First-principles data

At the DFT-r2SCAN level, tetragonal Mo2N (applied [110]–[001] shear of +3.6%) shows a density of states N(E) averaged over approximately EF ± 0.2 eV of 0.659 states/eV per atom, a ΔE vs. the undeformed cell of 2.725 meV per atom and a shear stress of 2.245 GPa.
According to DFT-HSE06, NaUN4 (space group R-3m) has a density of states N(E) averaged over approximately EF ± 0.2 eV of 0.462 states/eV per atom.
At the MGGAC level, orthorhombic V2ZrN (space group Cmmm) (under 15 GPa) shows a density of states N(E) averaged over approximately EF ± 0.2 eV of 0.769 states/eV per atom and an average Fermi velocity of 2.451 10⁵ m/s.
At the r2SCAN+D3(BJ) level, rhombohedral TaS2 (space group R-3m) (under 6 GPa) shows a density of states N(E) averaged over approximately EF ± 0.2 eV of 0.453 states/eV per atom and an average Fermi velocity of 5.815 10⁵ m/s.
According to DFT-r2SCAN, tetragonal Zn2V3 (space group I4/mmm) (ε_[110] = +0.5%, uniaxial) has a density of states N(E) averaged over approximately EF ± 0.2 eV of 0.639 states/eV per atom, a ΔE vs. the undeformed cell of -0.004 meV per atom and a uniaxial stress (tension positive) of -0.169 GPa.
According to DFT (LDA), orthorhombic NiFe7 (space group Pmmm) (biaxial ε∥ = -2.25%, (001) plane) has a density of states N(E) averaged over approximately EF ± 0.2 eV of 1.189 states/eV per atom, a spin polarization near EF of -14.36 % and a largest local spin magnetic moment μ_spin of 2.600 Bohr magnetons.
At the AM05+SOC level, tetragonal Al5Ni2RuCo2 (space group P4mm) shows a density of states N(E) averaged over approximately EF ± 0.2 eV of 0.480 states/eV per atom, a largest local spin magnetic moment μ_spin of 0.258 Bohr magnetons and a largest magnitude of the atomic orbital moment μL of 0.016 Bohr magnetons.
According to optB88-vdW, orthorhombic GaV3C (space group Cmcm) has a density of states N(E) averaged over approximately EF ± 0.2 eV of 0.632 states/eV per atom.
According to DFT-r2SCAN, trigonal In3As2Sb (space group P-3m1) (ε_[0001] = -2.4%, uniaxial) has a density of states N(E) averaged over approximately EF ± 0.2 eV of 0.446 states/eV per atom, a ΔE vs. the undeformed cell of 2.953 meV per atom and a uniaxial stress (tension positive) of -1.371 GPa.
According to rev-vdW-DF2, 1T-NbS2 (space group P-3m1) (ε_[0001] = -0.5%, uniaxial) has a density of states N(E) averaged over approximately EF ± 0.2 eV of 0.575 states/eV per atom, an average Fermi velocity of 4.599 10⁵ m/s, a ΔE vs. the undeformed cell of 0.172 meV per atom and a uniaxial stress (tension positive) of -0.288 GPa.
According to SCAN, Cu3Au-type Ir3Ti (under 2 GPa) has a density of states N(E) averaged over approximately EF ± 0.2 eV of 0.606 states/eV per atom and an average Fermi velocity of 5.124 10⁵ m/s.
At the PBEsol+SOC level, CaPuO4 (space group R-3m) (remark: doubtful) shows a density of states N(E) averaged over approximately EF ± 0.2 eV of 0.654 states/eV per atom.
According to DFT-HSE06, orthorhombic Ag4Au3Sr2 (space group Fmmm) (ε_[001] = +0.75%, uniaxial) has a density of states N(E) averaged over approximately EF ± 0.2 eV of 0.299 states/eV per atom, a ΔE vs. the undeformed cell of 0.341 meV per atom and a uniaxial stress (tension positive) of 0.533 GPa.
At the LDA (VWN) level, monoclinic Pb3In3Ir4 (space group P2/m) shows a density of states N(E) averaged over approximately EF ± 0.2 eV of 0.425 states/eV per atom.
According to DFT-HSE06, YAu3B2 (space group P6/mmm) has a density of states N(E) averaged over approximately EF ± 0.2 eV of 0.406 states/eV per atom.
According to DFT-r2SCAN, trigonal PdSnTe3Se (space group P3m1) (under biaxial strain of +1.5% in the (0001) plane, other dimensions fixed) has a density of states N(E) averaged over approximately EF ± 0.2 eV of 0.400 states/eV per atom, a ΔE vs. the undeformed cell of 4.846 meV per atom and a mean in-plane stress (negative in compression) of 1.851 GPa.
At the OFR2 level, tetragonal Pt2CoSc3 (space group P4/mmm) (biaxial ε∥ = +1.5%, (001) plane) shows a density of states N(E) averaged over approximately EF ± 0.2 eV of 0.412 states/eV per atom.
At the r2SCAN+rVV10 level, hexagonal GaAu2Mg (space group P6_3/mmc) (biaxial ε∥ = +1.5%, (11-20) plane) shows a density of states N(E) averaged over approximately EF ± 0.2 eV of 0.206 states/eV per atom.
At the DFT-r2SCAN level, cubic Ru3Ge (space group Pm-3m) shows a density of states N(E) averaged over approximately EF ± 0.2 eV of 1.075 states/eV per atom, an average Fermi velocity of 2.952 10⁵ m/s, a spin polarization near EF of -41.25 %, a shear modulus (VRH average) of 13.63 GPa, an aggregate Young's modulus Y (VRH) of 39.99 GPa and a stiffness matrix element C11 of 215.8 GPa.
According to DFT-PBEsol, orthorhombic TaTi3C2Al2 (space group Pmm2) has a density of states N(E) averaged over approximately EF ± 0.2 eV of 0.795 states/eV per atom.
At the r2SCAN+SOC level, L12 Fe3Ga (space group Pm-3m) (-1.5% uniaxial strain along [111]) shows a density of states N(E) averaged over approximately EF ± 0.2 eV of 0.374 states/eV per atom, a largest local spin magnetic moment μ_spin of 2.504 Bohr magnetons and a largest magnitude of the atomic orbital moment μL of 0.045 Bohr magnetons. Experimentally, unstrained Fe3Ga (Fm-3m) has an ordered moment of 1.7 μB (for Fe).
According to PBEsol+SOC, HfZr2N (space group Cmmm) has a density of states N(E) averaged over approximately EF ± 0.2 eV of 0.520 states/eV per atom.
According to DFT-PBEsol, TaW2B4 (space group Immm) (+2.25% shear strain between [100] and [010]) has a density of states N(E) averaged over approximately EF ± 0.2 eV of 0.307 states/eV per atom, a ΔE vs. the undeformed cell of 4.115 meV per atom and a shear stress of 6.010 GPa.
According to optB88-vdW, tetragonal AlRh2Ta (space group P4/mmm) (ε_[110] = -3%, uniaxial) has a density of states N(E) averaged over approximately EF ± 0.2 eV of 0.495 states/eV per atom and an average Fermi velocity of 6.056 10⁵ m/s.